FeSnPb (Ima2, no. 46), ferromagnetic (001) planes stacked antiferromagnetically by GGA-PBEsol → cell volume per atom 19.5 Å^3/atom
CuZn (Pmmn) by GGA-PBEsol → cell volume per atom 12.4 Å^3/atom [measured: CuZn (Pm-3m): volume 12.77 Å³/atom (diffraction)]
BiSb3S3 (R-3m, no. 166), (0001) biaxial strain, ε = +2% by rVV10 → cell volume per atom 28.4 Å^3/atom
TaPtSe2Te2 (P-3m1, no. 164) by vdW-DF-C09 → cell volume per atom 23.8 Å^3/atom
TiP-type HfAs (P63/mmc, no. 194), (0001) biaxial strain, ε = +2% by DFT-LDA → cell volume per atom 19.3 Å^3/atom
TiPdAu6 (C2/m, no. 12), [100] axis strained uniaxially by -1% by SevenNet-0 (machine-learned potential) → cell volume per atom 17.3 Å^3/atom
Pb4CdSe2Te3 (I4mm) by r2SCAN+rVV10 → cell volume per atom 30.9 Å^3/atom
RbLaSe2 (R-3m, no. 166) by DFT-LDA → cell volume per atom 31.8 Å^3/atom [measured: volume 33.60 Å³/atom (153 K, diffraction)]
AgHg2InSe2S2 (Pc, no. 7) by GGA-PBEsol → cell volume per atom 26.3 Å^3/atom
ZrPdHg2 (P4/mmm) by MS-PBEl → cell volume per atom 19.6 Å^3/atom
SrCd2P2 (P-3m1, no. 164) by MACE-MPA-0 (machine-learned potential) → cell volume per atom 24.4 Å^3/atom
Ru3Ni2GeSi4 (Amm2, no. 38) by GGA-PBEsol → cell volume per atom 12.1 Å^3/atom
Ti4PbN2 (Cmcm, no. 63) by r²SCAN → cell volume per atom 13.6 Å^3/atom
TiVB2 (Pmc21) by GGA-PBEsol → cell volume per atom 9.6 Å^3/atom
Na2ZnF4 (I4/mmm) by PET-MAD-S 1.6 (machine-learned potential) → cell volume per atom 13.1 Å^3/atom
TiIrSi (Pnma, no. 62), [001] axis strained uniaxially by +0.5% by PET-OMAD-S (machine-learned potential) → cell volume per atom 14.3 Å^3/atom
Ag4CuIn3 (P3m1, no. 156), (11-20) biaxial strain, ε = -0.8% by PET-OMat-S (machine-learned potential) → cell volume per atom 19.7 Å^3/atom
CaAs (P63/mmc, no. 194), NiAs-type before relaxation by MS-PBEl → cell volume per atom 27.2 Å^3/atom [measured: CaAs (P-62m): volume 26.39 Å³/atom (diffraction)]
layered perovskite strontium pyroniobate (Cmc21, no. 36) by PET-OMAD-S (machine-learned potential) → cell volume per atom 13.7 Å^3/atom [measured: volume 13.58 Å³/atom (diffraction)]
HgGa4As4S (R3m, no. 160), (10-10) biaxial strain, ε = -2.4% by HSE → cell volume per atom 22.6 Å^3/atom
MnCoPd2Pt8 (I4mm, no. 107) by MACE-MPA-0 (machine-learned potential) → cell volume per atom 15.2 Å^3/atom
CCl3F3Ge (C2/m, no. 12), [100] axis strained uniaxially by +1% by SevenNet-l3i5+D3(BJ) (machine-learned potential) → cell volume per atom 22.2 Å^3/atom
Hf2FeCoNi2GaAl (Pmm2, no. 25) by GGA-PBEsol → cell volume per atom 13.4 Å^3/atom
C4H4N8 (P21/c, no. 14) by PET-MAD-S 1.6+D3(BJ) (machine-learned potential) → cell volume per atom 10.1 Å^3/atom [measured: volume 10.39 Å³/atom (93 K, diffraction)]
Zr3S2Se2Te2 (P-3m1, no. 164), P-3m1 ordering, 0% unlike pairs by rev-vdW-DF2 → cell volume per atom 25.9 Å^3/atom
CePt2Al2 (P4/nmm) by GGA-PBEsol → cell volume per atom 18.3 Å^3/atom
Pb6Zn4Se2TeS7 (Pm, no. 6) by r²SCAN → cell volume per atom 25.9 Å^3/atom
Sr4GeS5 (I4/m, no. 87) by r²SCAN → cell volume per atom 26.3 Å^3/atom
PtTl2F6 (P-3m1, no. 164), [1-100] axis strained uniaxially by +1.5% by r²SCAN → cell volume per atom 16.2 Å^3/atom
C8H8BrNSe2 (P21) by r2SCAN+D3(BJ) → cell volume per atom 12.7 Å^3/atom
Ca6Cd2N (Fm-3m, no. 225) by HSE → cell volume per atom 29.2 Å^3/atom
Sc4Fe (I4/m, no. 87), [001] axis strained uniaxially by +3% by PET-OMat-S (machine-learned potential) → cell volume per atom 21.3 Å^3/atom